Computed values

Calculations on GdAlWO6 (#163) with hybrid DFT (HSE06) yield a mean atomic volume of 12 Å^3/atom. Calculations on K2ReCl6 (#123) with r2SCAN+rVV10 yield a mean atomic volume of 25 Å^3/atom. Experimentally, K2ReCl6 (Fm-3m) has a volume of 26.64 Å³/atom (diffraction). With DFT (r2SCAN), we obtain for Fe3CoSi2 (#164) a mean atomic volume of 11 Å^3/atom. Calculations on rock-salt NaBr (Fm-3m) with DFT (PBE) yield a mean atomic volume of 27 Å^3/atom. When it is measured, the volume is 26.65 Å³/atom (305 K, diffraction). With DFT (PBEsol), we obtain for TcMnRh2 (#51) a mean atomic volume of 13 Å^3/atom. Calculations on Mn2TiRuO6 (#2) with r2SCAN+U yield a mean atomic volume of 11 Å^3/atom. Calculations on Li4Pt3O8 (P4332) with DFT (r2SCAN) yield a mean atomic volume of 10 Å^3/atom. With r2SCAN+rVV10, we obtain for Fe2Ga5Cl9 (#107) a mean atomic volume of 23 Å^3/atom. Calculations on NaPb2GdTe4 (#139) with DFT (r2SCAN) yield a mean atomic volume of 34 Å^3/atom. With DFT (r2SCAN), we obtain for EuMgHF3 (Cmc21) a mean atomic volume of 13 Å^3/atom. Calculations on Co3ScSnO8 (#166) (no spin) with r2SCAN+U yield a mean atomic volume of 11 Å^3/atom. Calculations on Mg5Zr (#189) with DFT (r2SCAN) yield a mean atomic volume of 22 Å^3/atom. Calculations on Na2LiCuS2 (#129) with DFT (r2SCAN) yield a mean atomic volume of 17 Å^3/atom. With DFT (PBE), we obtain for LiNiCuAs (#129) a mean atomic volume of 12 Å^3/atom. With PBE0, we obtain for BaZn(CO3)2 (#167) a mean atomic volume of 13 Å^3/atom. With DFT (r2SCAN), we obtain for LaLuOs4B4 (F222) a mean atomic volume of 15 Å^3/atom. With r2SCAN+rVV10, we obtain for Ca2ZrI6 (#10) a mean atomic volume of 38 Å^3/atom. With DFT (r2SCAN), we obtain for YSc2Ge (#82) a mean atomic volume of 24 Å^3/atom. With DFT (r2SCAN), we obtain for Mg2AlCSb (#123) a mean atomic volume of 16 Å^3/atom. With DFT (r2SCAN), we obtain for Li2CuRe3O12 (P-1) a mean atomic volume of 33 Å^3/atom. Calculations on BaMgMnGe2 (#119) with DFT (r2SCAN) yield a mean atomic volume of 23 Å^3/atom. Calculations on Ti2NbRu (#129) with DFT (r2SCAN) yield a mean atomic volume of 16 Å^3/atom. With DFT (r2SCAN), we obtain for Zn2Ni3ScO8 (#166) a mean atomic volume of 10 Å^3/atom. Calculations on AgHg2AlSe4 (#121) with r2SCAN+rVV10 yield a mean atomic volume of 27 Å^3/atom.